r²SCAN predicts that Ca2EuP2 [P-3m1] has a maximum atomic magnetic moment μ_max of 6.87 Bohr magnetons, a μ_0M_s of 0.59 T and a magnetic energy difference ΔE = E_other − E_FM (lowest-energy other order) of 0.0 meV per magnetic atom.
r2SCAN+U gives NaVO2 [R-3m] a maximum atomic magnetic moment μ_max of 1.52 Bohr magnetons and a μ_0M_s of 0.00 T. In the lab, NaVO2 (C2/m) shows an ordered moment of 0.98 μB (powder, for V).
r²SCAN predicts that LaVGe [P4/nmm] has a maximum atomic magnetic moment μ_max of 2.55 Bohr magnetons, a μ_0M_s of 0.00 T, an absolute spin polarisation at the Fermi level of 0.0 % and a magnetic energy difference ΔE = E_other − E_FM (lowest-energy other order) of -29.1 meV per magnetic atom.
r2SCAN+rVV10 gives Ni3BiO6 [C2/m, no. 12] a maximum atomic magnetic moment μ_max of 1.08 Bohr magnetons, a μ_0M_s of 0.30 T and a magnetic energy difference ΔE = E_other − E_FM (lowest-energy other order) of 18 meV per magnetic atom.
r²SCAN predicts that VLu6Sb2 [Cmcm, no. 63] has a maximum atomic magnetic moment μ_max of 2.94 Bohr magnetons, a μ_0M_s of 0.01 T, an absolute spin polarisation at the Fermi level of 4 % and a magnetic energy difference ΔE = E_other − E_FM (lowest-energy other order) of -189 meV per magnetic atom.
r²SCAN gives Ni4O5 [I4/m, no. 87] a maximum atomic magnetic moment μ_max of 1.27 Bohr magnetons, a μ_0M_s of 0.00 T, an absolute spin polarisation at the Fermi level of 0.0 % and a magnetic energy difference ΔE = E_other − E_FM (lowest-energy other order) of -54 meV per magnetic atom.
r²SCAN predicts that Cu3K8O8 [C2/m, no. 12] has a maximum atomic magnetic moment μ_max of 0.52 Bohr magnetons, a μ_0M_s of 0.00 T and a magnetic energy difference ΔE = E_other − E_FM (lowest-energy other order) of -4 meV per magnetic atom.
r²SCAN predicts that AgMn3C [Pm-3m, no. 221] has a maximum atomic magnetic moment μ_max of 3.43 Bohr magnetons, a μ_0M_s of 0.00 T, an absolute spin polarisation at the Fermi level of 0.0 % and a magnetic energy difference ΔE = E_other − E_FM (lowest-energy other order) of -32 meV per magnetic atom.
r2SCAN+rVV10 gives MnOF2 [Cmc2_1, no. 36] (remark: the magnetic order is undecided) a maximum atomic magnetic moment μ_max of 2.36 Bohr magnetons, a μ_0M_s of 0.82 T and a magnetic energy difference ΔE = E_other − E_FM (lowest-energy other order) of 0.0 meV per magnetic atom.
r2SCAN+U predicts that MoLiO2 [Pmmn, no. 59] has a maximum atomic magnetic moment μ_max of 1.65 Bohr magnetons and a μ_0M_s of 0.00 T.
r²SCAN gives MnYGe [P6_3/mmc, no. 194] a maximum atomic magnetic moment μ_max of 3.80 Bohr magnetons, a μ_0M_s of 0.00 T, an absolute spin polarisation at the Fermi level of 0.0 % and a magnetic energy difference ΔE = E_other − E_FM (lowest-energy other order) of -121.2 meV per magnetic atom.
HSE06 predicts that BaReO3 [Pm-3m] has a maximum atomic magnetic moment μ_max of 1.32 Bohr magnetons and a μ_0M_s of 0.00 T.
r²SCAN gives Mn3CuLiSe4 [Pccm, no. 49] a maximum atomic magnetic moment μ_max of 4.11 Bohr magnetons, a μ_0M_s of 0.00 T and a magnetic energy difference ΔE = E_other − E_FM (lowest-energy other order) of -322 meV per magnetic atom.
r²SCAN gives CrFeNi2 [P42/mmc] a maximum atomic magnetic moment μ_max of 2.99 Bohr magnetons, a μ_0M_s of 0.20 T and an absolute spin polarisation at the Fermi level of 59 %.
r2SCAN+U predicts that HfCoF6 [P2_1/c, no. 14] has a maximum atomic magnetic moment μ_max of 2.66 Bohr magnetons, a μ_0M_s of 0.00 T and a magnetic energy difference ΔE = E_other − E_FM (lowest-energy other order) of -1 meV per magnetic atom.
r2SCAN+U gives NaCaCrF6 [P312] (remark: the magnetic order is undecided) a maximum atomic magnetic moment μ_max of 2.42 Bohr magnetons, a μ_0M_s of 0.29 T and a magnetic energy difference ΔE = E_other − E_FM (lowest-energy other order) of 0.0 meV per magnetic atom.
GGA-PBE gives TiCl3 [Pnnm, no. 58] a maximum atomic magnetic moment μ_max of 0.81 Bohr magnetons, a μ_0M_s of 0.12 T, an absolute spin polarisation at the Fermi level of 100 % and a magnetic energy difference ΔE = E_other − E_FM (lowest-energy other order) of 8 meV per magnetic atom.
r²SCAN gives Pd2Cu5O8 [C2/m, no. 12] a maximum atomic magnetic moment μ_max of 0.66 Bohr magnetons, a μ_0M_s of 0.06 T, an absolute spin polarisation at the Fermi level of 94 % and a magnetic energy difference ΔE = E_other − E_FM (lowest-energy other order) of -20.2 meV per magnetic atom.
GGA-PBE predicts that RuFe [P6_3/mmc, no. 194] has a maximum atomic magnetic moment μ_max of 2.20 Bohr magnetons, a μ_0M_s of 0.00 T, an absolute spin polarisation at the Fermi level of 0.0 % and a magnetic energy difference ΔE = E_other − E_FM (lowest-energy other order) of -90 meV per magnetic atom.
r2SCAN+rVV10 gives CoCuKSe2 [Cccm, no. 66] a maximum atomic magnetic moment μ_max of 2.17 Bohr magnetons, a μ_0M_s of 0.00 T and a magnetic energy difference ΔE = E_other − E_FM (lowest-energy other order) of -97 meV per magnetic atom.
r²SCAN predicts that CrLiSe2 [R-3m, no. 166] has a maximum atomic magnetic moment μ_max of 2.96 Bohr magnetons, a μ_0M_s of 0.00 T and a magnetic energy difference ΔE = E_other − E_FM (lowest-energy other order) of -1 meV per magnetic atom.
r²SCAN gives YbBe2N2 [P-3m1] a maximum atomic magnetic moment μ_max of 0.11 Bohr magnetons, a μ_0M_s of 0.02 T, an absolute spin polarisation at the Fermi level of 78 % and a magnetic energy difference ΔE = E_other − E_FM (lowest-energy other order) of 2 meV per magnetic atom.
r²SCAN predicts that Pu3Cs4O12 [Immm, no. 71] has a maximum atomic magnetic moment μ_max of 1.75 Bohr magnetons, a μ_0M_s of 0.00 T and a magnetic energy difference ΔE = E_other − E_FM (lowest-energy other order) of -25 meV per magnetic atom.
r²SCAN predicts that Cr5CoS8 [P-1, no. 2] has a maximum atomic magnetic moment μ_max of 2.68 Bohr magnetons, a μ_0M_s of 0.00 T and a magnetic energy difference ΔE = E_other − E_FM (lowest-energy other order) of -18 meV per magnetic atom.